[PBEsol] Sr3In2O6 [I4/mmm]: onset of strong absorption (10 per μm) = 3.624 eV, reflectance at 589 nm = 14.84 %, refractive index at 589 nm = 2.204, extinction coefficient at 589 nm = 0.296, refractive index at 193 nm = 2.365, extinction coefficient at 193 nm = 1.016
[PET-OMat-S (machine-learned potential)] cubic MgVRh2 [Fm-3m]: volume = 14.3 Å³ per atom
[MACE-MPA-0 (machine-learned potential)] rhombohedral ScAlO3 (scandium aluminate) [R-3]: volume = 9.9 Å³ per atom; vs measured: ScAlO3 (Pnma): volume = 9.30 Å³/atom (293 K, diffraction)
[rVV10] FePd3Ni4 [I4/mmm]: volume = 13.1 Å³ per atom
[LDA] monoclinic Li4CdN2 [C2/m]: volume = 10.6 Å³ per atom
[BLYP] tetragonal YSc2InAs [P4/mmm]: density of states within about 0.2 eV of the Fermi level = 0.562 states/eV per atom
[HSE06] ScCuO3 [R-3c], on the lattice of GdCuO3: calculated band gap = 0.00 eV
[WC] tetragonal Mo3Cr2 [P4/mmm] (remark: doubtful: it includes the strain energy of another functional's geometry): formation energy = 0.08 eV per atom
[PBEsol+DMFT] Mn3FeB3C [Pm], +2.4% biaxial strain in the (001) plane: largest lasting moment of a d shell in the paramagnet = 1.250 μB, largest instantaneous moment of a d shell = 2.234 μB, mass enhancement of the quasiparticles = 2.578
[v2-sregTM] SrRh6Sn3As [P-6m2]: density of states within about 0.4 eV of the Fermi level = 0.450 states/eV per atom
[r²SCAN] Mn5Ga [Cmmm], +0.5% biaxial strain in the (001) plane (remark: doubtful): density of states within about 0.2 eV of the Fermi level = 0.844 states/eV per atom, spin polarisation near the Fermi level = 23.25 %, largest spin moment on one atom = 3.127 μB
[r²SCAN] orthorhombic Ag6Cu2Zn [Fmmm]: bulk modulus = 113 GPa
[mBEEF] tetragonal AmOCl (americium oxychloride) [P4/nmm], +0.75% [110] uniaxial strain: magnetic moment = 2.00 μB per atom
[HSE06] monoclinic In3GaAl2N6 [Pm], ordering with Pm symmetry, 38% of pairs unlike (remark: doubtful: it includes the strain energy of another functional's geometry): energy relative to the Pm order with 50% unlike pairs = 0.007 meV/atom
[HSE06] rhombohedral LuAlH6 [R-3m]: calculated band gap = 2.96 eV
[PBEsol] tetragonal ZrSnSe2S2 [P-4], +0.8% biaxial strain parallel to (110) (remark: doubtful): hole mass (harmonic mean over directions) = 1.072 m_e
[PET-OMat-S (machine-learned potential)] trigonal MgCdZn2Te4 [P3m1] (remark: without LO-TO splitting): highest zone-center phonon = 266 cm⁻¹
[revPBE0] monoclinic BaP3 [P2_1/c]: calculated band gap = 2.85 eV
[PBEsol] FeCo4Sn5 [P4/mmm]: reflectance at 589 nm = 49.28 %
[r²SCAN] CoPt2Ni5 [I4/mmm], +1.5% uniaxial strain along [001], other dimensions held: magnetic moment = 0.77 μB per atom
[PBEsol] orthorhombic CaCu3O4 [Cmmm], -1.5% [010] uniaxial strain: density of states within about 0.2 eV of the Fermi level = 0.328 states/eV per atom, spin polarisation near the Fermi level = -0.74 %, largest spin moment on one atom = 0.128 μB
[SevenNet-0 (machine-learned potential)] bunsenite (nickel oxide), +0.8% biaxial strain parallel to (001) (remark: not the ground state; without LO-TO splitting): highest zone-center phonon = 249 cm⁻¹; vs measured: NiO (Fm-3m): highest zone-centre phonon = 399 cm⁻¹ (at room temperature, by infrared reflectivity, on a single crystal)
[r²SCAN] Zn2HgTe3 [P1], +2.4% uniaxial strain along [001], other dimensions held: mean distance to the nearest neighbour = 2.694 Å, shortest distance from Hg to its first shell of neighbours = 2.770 Å, longest distance from Hg to its first shell of neighbours = 3.162 Å
[rVV10] hexagonal Sb2Te [P-3m1], +1.5% uniaxial strain along [11-20]: density of states within about 0.2 eV of the Fermi level = 0.062 states/eV per atom, energy relative to the unstrained cell = 1.103 meV/atom, uniaxial stress, positive in tension = 0.699 GPa